MnN2Si [Pna21], +2.4% biaxial strain in the (001) plane
functional: DFT-PBEsol
magnetic moment: 0.00 μB per atom

CoFe2Ir [Cmmm]
functional: DFT-PBE
magnetic moment: 1.93 μB per atom

FeNi [Pm-3m]
functional: AM05
magnetic moment: 1.75 μB per atom
measured: FeNi (alloy, Fm-3m): saturation moment per atom = 1.64 μB (magnetic induction)

Ga3KNiO6 [P-1]
functional: DFT-r2SCAN
magnetic moment: 0.18 μB per atom